Simulation summary

crystal; symmetry; system; method; result; measured
orthorhombic CoZr3; #63; -; DFT (PBE); incompressibility 102 GPa; -
cubic Bi2O3; #227; -; hybrid DFT (HSE06); calculated smallest direct gap 4.11 eV; Bi2O3 (β, tetragonal, P-421c): band gap 2.58 eV
rhombohedral BiCr2LiO6; #146; -; DFT (r2SCAN); formation energy -1.87 eV per atom; -
cubic Cl3CoCs; #221; -; r²SCAN+U+rVV10 fit to orders; "width of the magnon spectrum from mapping the energies of magnetic orders onto a spin model 44 meV; Weiss constant from a fit to ordered spin states -308 K; magnon velocity from energy mapping 19.0 km/s"; Cl3CoCs (P63/mmc): Curie-Weiss temperature -100 K
tetragonal AlO6ReRu; #102; -; DFT (r2SCAN); "density 7.61 g cm⁻³; decomposition energy (negative if stable) 26 meV atom⁻¹; cohesive energy per atom 5.81 eV per atom"; -
CoMnF4; P2/m; -; r²SCAN+U; cell volume per atom 12.3 Å^3/atom; -
KLaS2; R-3m; -; GW (G0W0@r²SCAN); calculated energy gap 4.10 eV; KLaS2 (R-3m): band gap 3.82 eV (doped, band edge in photoluminescence excitation)
orthorhombic Ge3La2Na3Y; #38; -; DFT (r2SCAN); incompressibility 49 GPa; -
monoclinic Mg(HSO4)2·H2O; #15; -; DD-r²SCANH; calculated energy gap 10.51 eV; -
KMoF6; P42/mcm; -; r²SCAN+U; "density 3.14 g cm⁻³; decomposition energy (negative if stable) -32 meV atom⁻¹"; -
tetragonal Cu2InS4Tl; #82; -; DFT (r2SCAN); "density 5.48 g cm⁻³; cohesive energy per atom 3.49 eV per atom; total density of states (TDOS) at E_F 0.008 per eV per atom"; -
RhIrZn2; R-3m; -; DFT (r2SCAN); formation energy -0.26 eV per atom; -
orthorhombic As2Cs2Zr; #72; -; hybrid DFT (HSE06); calculated smallest direct gap 1.16 eV; -
orthorhombic CuMg2; #64; NM calculation; DFT (r2SCAN); cell volume per atom 19.3 Å^3/atom; CuMg2 (Fddd): volume 18.22 Å³/atom (diffraction)
rhombohedral AlH3O3; #161; NM calculation; r²SCAN+U+rVV10; cell volume per atom 6.8 Å^3/atom; AlH3O3 (P21/c): volume 7.64 Å³/atom (diffraction)
ZrTiO4; I41/amd; -; hybrid DFT (HSE06); "calculated smallest direct gap 5.16 eV; density 4.61 g cm⁻³; decomposition energy (negative if stable) 95 meV atom⁻¹"; "ZrTiO4 (alloy, Pbcn): band gap 3.65 eV (diffuse reflectance at room temperature); ZrTiO4 (orthorhombic, Pbcn): density 5.06 g/cm³"